In3P2As (space group Pmn2_1, orthorhombic)
functional: PET-OMAD-S (machine-learned potential)
GH: 29.48 GPa
Young's modulus (Voigt–Reuss–Hill average): 76.23 GPa
isotropic Poisson ratio (VRH): 0.293
Vickers hardness predicted by an empirical model: 4.452 GPa
polycrystalline longitudinal elastic wave velocity vl: 4.457 km s⁻¹
transverse acoustic velocity vT in polycrystalline form: 2.413 km s⁻¹

Pd3HgO6 (space group Cmmm, orthorhombic)
functional: LDA
DOS within ~0.2 eV of EF: 0.222 states/eV per atom

Sn2TiS3Se3 (space group R3, rhombohedral)
functional: LDA
volume per atom: 22.4 A^3/atom

Ba2Ir2CoRhB4 (space group C222, orthorhombic)
functional: r²SCAN
DOS within ~0.2 eV of EF: 0.245 states/eV per atom

ZrVAu (space group P4/nmm, tetragonal), at 2.5 GPa
functional: r²SCAN
volume per atom: 17.5 A^3/atom

TiWSe2Te2 (space group P3m1, trigonal)
functional: rVV10
volume per atom: 24.7 A^3/atom

beta-Co2As2O7, at 10 GPa
functional: optB88-vdW+U
highest spin magnetic moment among all atomic sites: 2.739 Bohr magnetons

Nb2MoAu2 (space group I4/mmm, tetragonal)
functional: MACE-MPA-0 (machine-learned potential)
volume per atom: 17.4 A^3/atom

MnFeInGa (space group Pmmm, orthorhombic), under biaxial strain of -2% in the (010) plane
functional: HSE
net magnetization: 1.67 μB per atom

BaB2GeO6 (space group R-3, rhombohedral)
functional: HSE
calculated min. direct gap: 6.383 eV

BaSrMg3O5 (space group Imm2, orthorhombic)
functional: r²SCAN
remark: doubtful: the cell and its end members may not have kept one structure
formation energy referenced to the Immm phases of Sr2Mg3O5 and Ba2Mg3O5: 12.09 meV per atom

Ta2Ti3Ir (space group R-3m, rhombohedral)
functional: HISS
DOS within ~0.4 eV of EF: 0.459 states/eV per atom

LaYTa2O8 (space group P2)
functional: SevenNet-0+D3(BJ) (machine-learned potential)
frequency of the lowest Γ-point optical mode (negative values denote imaginary frequencies): 99.10 cm^-1

Na2CrOCl5 (space group Cm)
functional: r²SCAN
remark: doubtful
electron effective mass m*: 8.46 m_0

AgInTe2 (space group I-42d, tetragonal)
functional: HSE
remark: without LO-TO splitting
highest optical phonon frequency at Γ: 165 cm^-1
expt.: highest zone-centre phonon = 168 cm⁻¹ (far-infrared reflectivity)

Ca3SnTe4 (space group Pm-3m, cubic)
functional: GGA-PBEsol
elastic Debye temperature θD: 231.8 K
hole effective mass (harmonic mean over directions): 0.051 m_0

rock-salt LiCl (space group Fm-3m)
functional: GGA-PBEsol
calculated min. direct gap: 6.355 eV
expt.: band gap = 9.4 eV

LaInGaSn (space group Pmmm, orthorhombic)
functional: r2SCAN+SOC
calculated energy band gap: 0.00 eV

LaInO3 (space group Imma)
functional: SCAN+rVV10
volume per atom: 14.0 A^3/atom
expt.: LaInO3 (Pnma): volume = 13.97 Å³/atom (295 K, diffraction)

Ca4BiTe2I (space group I4/mmm, tetragonal)
functional: LDA
elastic Debye temperature θD: 235.9 K

AgHgInSe3 (space group Cm, monoclinic)
functional: PET-OMat-S (machine-learned potential)
frequency of the lowest Γ-point optical mode (negative values denote imaginary frequencies): 23.22 cm^-1

Cu3PSe4 (space group P-43m, cubic)
functional: SevenNet-l3i5 (machine-learned potential)
polycrystalline longitudinal elastic wave velocity vl: 4.043 km s⁻¹
transverse acoustic velocity vT in polycrystalline form: 1.751 km s⁻¹
elastic Debye temperature θD: 213.4 K

NbPS (space group Immm)
functional: r²SCAN
formation enthalpy: -0.98 eV per atom

CuPt3 (space group P4/mmm, tetragonal)
functional: r2SCAN+SOC
volume per atom: 14.4 A^3/atom